Computed values

In2Ga2As3Sb (space group P3m1) was studied in r2SCAN50, where its cell volume per atom equals 26.1 Å³ per atom.

Pd₃Hf₅ (space group P4/mmm, No. 123) was studied in vdW-DF-cx, where its cell volume per atom equals 18.6 Å³ per atom.

BaSr3O4 (space group Pm-3m) (+2% biaxial strain in the (001) plane, other dimensions held) was studied in DFT-PBEsol, where its E_strained − E_unstrained equals 8.427 meV/atom and its average of the two in-plane principal stresses (tension taken as positive) equals 3.767 GPa.

AlRbC₂O₆ (space group R3̄, No. 148) was studied in r2SCAN+D3(BJ), where its calculated min. direct gap equals 5.706 eV.

Ga₃InS₂Se₄ (space group Cm, No. 8) was studied in DFT (r2SCAN), where its hole effective mass m_h* harmonically averaged over directions equals 0.425 mₑ, its maximum zone-centre phonon frequency ω_max of the modelled cell equals 374.9 cm-1 and its alloy formation enthalpy from the I41md parent compounds In₂SSe₂ and Ga₂SSe₂ equals 0.811 meV/atom.

Within hybrid DFT (HSE06), Ca3BeN2O (space group P4/mmm) (remark: without LO-TO splitting) is found to have a highest optical phonon frequency at Γ of 1262 cm-1.

Ga₃In₃Sb₄As₂ (space group P3m1, No. 156) was studied in DFT (r2SCAN), where its heat of formation equals -0.23 eV atom⁻¹.

Within BEEF-vdW, LiAuCa (space group Imm2, No. 44) (at 3 GPa) is found to have a cell volume per atom of 21.5 Å³ per atom.

Within SevenNet-l3i5 (machine-learned potential), PtIrLa (space group Imma, No. 74) is found to have a Hill-averaged shear modulus G_H of 45.63 GPa, a VRH-averaged elastic modulus E of 124.6 GPa, a Poisson's ratio ν_H in the Hill approximation of 0.365, a speed of sound (longitudinal, polycrystalline) of 3.818 km/s, a transverse wave speed c_T in a polycrystalline solid of 1.758 km/s and an elastic Debye temperature θ_D of 218.2 K.

Within DFT (r2SCAN), Na3As-type Na₃Sb is found to have a cell volume per atom of 29.2 Å³ per atom. Experimentally, it has a volume of 29.48 Å³/atom (diffraction).

Al₃GaIn₂As₆ (space group P4̄m2, No. 115) was studied in DFT-PBEsol, where its frequency of the lowest Γ-point optical mode (negative values denote imaginary frequencies) equals 44.20 cm-1, its lattice thermal conductivity at 300 K, averaged over x, y and z equals 16.50 W/(m·K), its κ_lat ⊥ c at 300 K equals 19.32 W/(m·K), its lattice thermal conductivity κ_L along c at 300 K equals 10.86 W/(m·K) and its κ_l,avg (300 K, no isotope scattering) equals 16.57 W/(m·K).

Ru₃Mn₃NbTa₂Ti₃ (space group Cmm2, No. 35) was studied in DFT (r2SCAN), where its cell volume per atom equals 14.3 Å³ per atom.

NbNaTe₂ (space group P6̄m2, No. 187) was studied in SCAN, where its heat of formation equals -0.68 eV atom⁻¹.

PdS (space group P42/mmc) was studied in DFT (r2SCAN), where its compression modulus equals 111 GPa.

Within hybrid DFT (HSE06), Ir2CuZn3 (space group Cmmm) is found to have a density of states N(E) averaged over approximately E_F ± 0.2 eV of 0.132 states/eV per atom.

Within PET-OMat-S (machine-learned potential), Ga₂In₂N₃Sb (space group Pm, No. 6) is found to have a cell volume per atom of 17.6 Å³ per atom.

Cr₂SrF₆ (space group P3̄1m, No. 162) was studied in DFT-PBEsol (remark: without LO-TO splitting), where its highest optical phonon frequency at Γ equals 402 cm-1.

Within optB86b-vdW, InCu₆Cd (space group P6̄m2, No. 187) (remark: doubtful) is found to have a density of states N(E) averaged over approximately E_F ± 0.2 eV of 0.329 states/eV per atom.

rock-salt InSe (space group Fm-3m) (+2% uniaxial strain along [001]) was studied in DFT (LDA), where its cell volume per atom equals 24.1 Å³ per atom.

Within HISS, YLa₂Ag (space group I4̄m2, No. 119) is found to have a cell volume per atom of 31.5 Å³ per atom.

LiTaF6 (space group Fm-3m) was studied in DFT (r2SCAN) (remark: without LO-TO splitting), where its highest optical phonon frequency at Γ equals 714 cm-1.

Within LAK, In2BP3 (space group I-4m2) is found to have a hole effective mass m_h* harmonically averaged over directions of 0.230 mₑ.

Within hybrid DFT (HSE06), AlGa₂P₃ (space group I4̄m2, No. 119) is found to have a calculated min. direct gap of 2.534 eV.

Within optB88-vdW, HfNi3 (space group Pm-3m) (remark: doubtful: the average over energy may be far from the value at the Fermi level itself, and can even change the other way) is found to have a density of states N(E) averaged over approximately E_F ± 0.2 eV of 0.846 states/eV per atom.

TaKO₃ (space group Pm3̄m, No. 221) (+1% uniaxial strain along [110]) was studied in hybrid DFT (HSE06), where its calculated E_gap equals 3.46 eV. Experimentally, TaKO3 (Pm-3m) has a band gap of 3.5 eV (n-type).

Within hybrid DFT (HSE06), In₄S₃ (space group R3̄m, No. 166) is found to have a cell volume per atom of 24.2 Å³ per atom.

Within DFT-PBEsol, MgLaCuZn (space group F-43m) is found to have a cell volume per atom of 20.4 Å³ per atom.

Within AM05, ZnCdMgTe₃ (space group R3m, No. 160) is found to have a heat of formation of -0.52 eV atom⁻¹.

Sc₂CdO₄ (space group P4̄2m, No. 111) was studied in DFT-PBEsol, where its heat of formation equals -2.61 eV atom⁻¹.

Within SevenNet-l3i5 (machine-learned potential), LiIBr₂ (space group R3̄m, No. 166) is found to have a Hill-averaged shear modulus G_H of 4.32 GPa, a VRH-averaged elastic modulus E of 11.85 GPa, an elastic modulus C11 of 18.86 GPa, an elastic modulus C12 of 7.90 GPa, an elastic modulus C13 of 8.00 GPa and an elastic modulus C33 of 74.43 GPa.

Within DFT (r2SCAN), AlScPAs (space group Cc, No. 9) (remark: doubtful) is found to have a hole effective mass m_h* harmonically averaged over directions of 1.572 mₑ.

Within DFT-PBEsol, WIr2 (space group Cmcm) is found to have a λ_ep of 0.351 and an electron mean free path at 300 K of 7.562 nm.